Within PBE+U, cesium chromium vanadium fluoride (Cs2CrVF10) in Pmc21, #26 is found to have an average volume per atom of 18.8 A^3/atom.
Ti7IrSi8 in Pm was studied in DFT-PBEsol, where its average volume per atom equals 14.3 A^3/atom.
iron cobalt cadmium carbide (Fe3Co3Cd2C2) in P4mm, #99 was studied in PET-OMat-S (machine-learned potential), where its average volume per atom equals 11.4 A^3/atom.
TlAlSSe in R3m (+0.75% biaxial strain in the (0001) plane) was studied in PET-OMat-S (machine-learned potential), where its average volume per atom equals 23.1 A^3/atom.
Co3Cu3Sn2 intermetallic in Pmm2, #25 was studied in PET-OMat-S (machine-learned potential), where its average volume per atom equals 13.5 A^3/atom.
Al1 C2 Hf4 Si1 in Pm, #6 (at a pressure of 20 GPa) was studied in PET-OMAD-S (machine-learned potential), where its average volume per atom equals 13.8 A^3/atom.
titanium ruthenium oxide (TiRu3O8) in Immm, #71 (+0.8% (001) biaxial strain) was studied in PET-OMat-S (machine-learned potential), where its average volume per atom equals 10.9 A^3/atom.
4H-SiC in P63mc, #186 was studied in DFT-r2SCAN, where its average volume per atom equals 10.3 A^3/atom. Experiment gives SiC (R3m) a volume of 10.33 Å³/atom (diffraction).
Within DFT-PBEsol, KLiCu2Br6 in I-4m2 (at 1.5 GPa) is found to have an average volume per atom of 24.4 A^3/atom.
Within DFT-PBEsol, niobium vanadium nitride (NbVN2) in Pmma, #51 is found to have an average volume per atom of 9.5 A^3/atom.
Within SCAN, galena (PbS) in Fm-3m is found to have an average volume per atom of 26.4 A^3/atom. When it is measured, the volume is 26.06 Å³/atom (250 K, diffraction).
AgSn2 intermetallic in Fm-3m, #225 was studied in DFT-PBEsol, where its average volume per atom equals 24.8 A^3/atom.